lanthanum manganese aluminum oxide (La2MnAlO6) in P4/mmm, P = 8 GPa
functional: r2SCAN
remark: doubtful
density of states within about 0.2 eV of the Fermi level: 0.080 states/eV per atom
spin polarisation near the Fermi level: 72.03 %
largest spin moment on one atom: 3.233 μB

anatase titanium dioxide in I41/amd
functional: GW (G₀W₀@PBE)
calculated band gap: 3.58 eV
expt.: band gap 3.2 eV (anatase, bulk value)

PbZn4SeTe4 in R3m
functional: HSE06
calculated smallest direct gap: 1.457 eV

lead dihydride (PbH2) in Pnma
functional: r2SCAN
volume: 16.8 Å³/atom

ordered W0.5Mo0.5Se2 in P-6m2, under biaxial strain of +1% in the (0001) plane
functional: PBE+D3(BJ)
strain normal to the (0001) plane: -0.390 %

delafossite AgScO2
functional: PBE
volume: 14.2 Å³/atom

NaCl-type lanthanum nitride
functional: PBEsol+SOC
remark: doubtful: it includes the strain energy of another functional's geometry
formation energy: -1.40 eV/atom
expt.: formation enthalpy -303.3 kJ/mol (298 K, Barin thermochemical tables)

Pd2Ni6GeSi7 in Pm, -2.25% axial strain in the [010] direction
functional: MACE-MPA-0 (machine-learned potential)
energy relative to the unstrained cell: 1.326 meV/atom
uniaxial stress, positive in tension: -1.462 GPa

Zr3GeO8 in C2/m
functional: MACE-MPA-0+D3(BJ) (machine-learned potential)
volume: 12.2 Å³/atom
expt.: Zr3GeO8 (I-42m): volume 10.91 Å³/atom (diffraction)

PbSiPSb in R3m
functional: rev-vdW-DF2
remark: without LO-TO splitting
highest zone-center phonon: 496 cm-1

scandium indium gallium selenide (Sc2InGaSe6) in R3
functional: PBEsol
remark: without LO-TO splitting
highest zone-center phonon: 249 cm-1

MgCuPCl in R3m
functional: LDA
remark: doubtful: it includes the strain energy of another functional's geometry
formation energy: -0.73 eV/atom

ordered SnSe1.25S0.75 in Cm, +0.5% axial strain in the [100] direction
functional: PBE+D3
calculated band gap: 0.39 eV

AuCu2Bi3 in P-3m1
functional: LAK
density of states within about 0.4 eV of the Fermi level: 0.448 states/eV per atom

europium strontium selenide (EuSrSe2) in P4/mmm
functional: SevenNet-0 (machine-learned potential)
formation energy: -2.07 eV/atom

Cr3GaO in Pm-3m, at 10 GPa
functional: PBEsol
density of states within about 0.2 eV of the Fermi level: 0.907 states/eV per atom